Computed values

InGa$_{3}$Al$_{2}$P$_{6}$ [Cm], +2.4% biaxial strain in the (100) plane
functional: revTPSS
computed band gap: 1.2 eV

Pt$_{3}$Zn$_{3}$In$_{2}$ [Pmm2]
functional: GGA-PBEsol
density of states within about 0.2 eV of the Fermi level: 0.310 states/eV per atom

L12 Fe$_{3}$Pd
functional: BLYP
density of states within about 0.2 eV of the Fermi level: 1.226 states/eV per atom
mean Fermi velocity: 2.912 10⁵ m/s
spin polarisation near the Fermi level: -76.93 %
largest spin moment on one atom: 2.810 μB

Ti$_{2}$Si$_{3}$C$_{5}$ [R3m]
functional: r²SCAN
volume: 11 Å³ per atom

PbTiO$_{2}$Se [P4/mmm], on the lattice of PbTiO2S
functional: r²SCAN
mean distance to the nearest neighbour: 2.237 Å
mean distance from the Se site to its 2 nearest neighbours: 2.472 Å

Na2SeO3 [P321], +0.75% biaxial strain in the (0001) plane
functional: GGA-PBEsol
volume: 14 Å³ per atom
experimental value: unstrained Na2SeO3 (P21/c): volume = 14.03 Å³/atom (293 K, diffraction)

NaAgClBr [R3m], +3% biaxial strain in the (0001) plane, other dimensions held
functional: HSE06@PBE
computed band gap: 3.5 eV

WTe$_{2}$, 2D form, +1.6% uniaxial strain in its plane, at right angles to a shortest lattice vector
functional: RPBE
electron affinity: 3.4 eV